Calculated properties

[PET-OMAD-S (machine-learned potential)] ReAlPb (No. 129): atomic volume = 18.7 A^3/atom
[r²SCAN] Hf2ZrSiO8 (I-4): atomic volume = 10.6 A^3/atom
[r²SCAN+D3(BJ)] HfSn₂Te₆ (No. 148), pressurized to 2 GPa: atomic volume = 30.3 A^3/atom
[GGA-PBEsol] anticotunnite lithium sulfide, ε_biax = -1.5% in the (100) plane: atomic volume = 13.7 A^3/atom [experiment: unstrained Li2S (Fm-3m): volume 15.62 Å³/atom (diffraction)]
[GGA-PBEsol] L12 NiPt₃: atomic volume = 14.0 A^3/atom
[GGA-PBEsol] Mg₅HgO₆ (No. 12): atomic volume = 10.3 A^3/atom
[HSE06] BaCuZnGa₂ (No. 119): atomic volume = 21.8 A^3/atom
[r²SCAN] V₂PtC (No. 160): atomic volume = 11.7 A^3/atom
[PET-OMat-S (machine-learned potential)] Sr3FeCu2O6 (C2/m): atomic volume = 13.7 A^3/atom
[optPBE-vdW] In₅P₂As₂Sb (No. 8), +1.6% strain applied along the [100] axis: atomic volume = 30.2 A^3/atom
[r²SCAN] Ti₂AgCuGa₂ (No. 187), pressurized to 12 GPa: atomic volume = 14.2 A^3/atom
[BEEF-vdW] Sr₂Sb₂O₂S₃ (No. 12), ε_biax = -2.4% in the (001) plane: atomic volume = 22.0 A^3/atom
[MS-PBEl] RbIF (I4/mmm): atomic volume = 33.8 A^3/atom
[GGA-PBEsol] TaNiGa (No. 216), ε_biax = +1% in the (001) plane: atomic volume = 15.4 A^3/atom
[GGA-PBEsol] CsBrF2 (Pnnm), +1% biaxial strain in the (010) plane: atomic volume = 27.6 A^3/atom
[GGA-PBEsol] Ni₂CuTi (No. 139): atomic volume = 11.6 A^3/atom